Simulation summary

compound, space group, case, theory, remark, result, experiment
Li2TaNbO6, R-3, +1.6% biaxial strain in the (0001) plane, PBE, -, hole mass (harmonic mean over directions) 1.789 m_e, -
BaSrHf2O6, Cmmm, -, r²SCAN, doubtful, hole mass (harmonic mean over directions) 1.549 m_e, -
HfSiC2, #186, -, rVV10, doubtful: it includes the strain energy of another functional's geometry, formation energy -0.08 eV/atom, -
Ag2TaNbO6, #146, under biaxial strain of +1% in the (11-20) plane, PBE, -, lattice constant c 14.12 Å; density 7.691 g/cm³; mean distance to the nearest neighbour 2.024 Å; shortest distance from O to its first shell of neighbours 1.904 Å; longest distance from O to its first shell of neighbours 2.171 Å; strain normal to the (11-20) plane -1.006 %, -
AgBiO2, #99, -, PBE, doubtful: the gap is so narrow that the bands may be crossed or inverted, computed smallest direct gap 0.658 eV, -
WTi2VSe8, Cmm2, -, WC, doubtful: it includes the strain energy of another functional's geometry, formation energy -0.65 eV/atom, -
NaLaFeTaO6, #216, at p = 9 GPa, PBEsol+U, -, magnetic moment 0.50 μB/atom, -
ZrSnSe4, -, "freestanding sheet, cell parameters taken from ZrSnS4", PBEsol, -, work function 5.53 eV, -
TaW5Mo2, Pm, -, rev-vdW-DF2, doubtful: it includes the strain energy of another functional's geometry, formation energy -0.04 eV/atom, -
Ta3Nb5N8, P3m1, +1.5% biaxial strain in the (0001) plane, r²SCAN, -, volume 11.1 Å³/atom, -
HfAu2, I4/mmm, -, LDA, doubtful: it includes the strain energy of another functional's geometry, formation energy -0.60 eV/atom, -
H2CdO2, #164, under biaxial strain of +1% in the (0001) plane, r2SCAN+D3(BJ), -, volume 9.9 Å³/atom, unstrained H2CdO2 (Cm): volume = 9.85 Å³/atom (diffraction)
YAl3Ga2N6, #156, -, PET-OMat-S (machine-learned potential), without LO-TO splitting, highest zone-center phonon 718 cm-1, -
W3Fe, #166, -, LDA, -, magnetic moment 0.49 μB/atom, -
B2AsP, #160, -, r²SCAN, -, volume 12.7 Å³/atom, -
HfZrO4 (hafnium zirconate), #11, under biaxial strain of +1% in the (001) plane, PBE, -, electron effective mass 0.86 m_e, -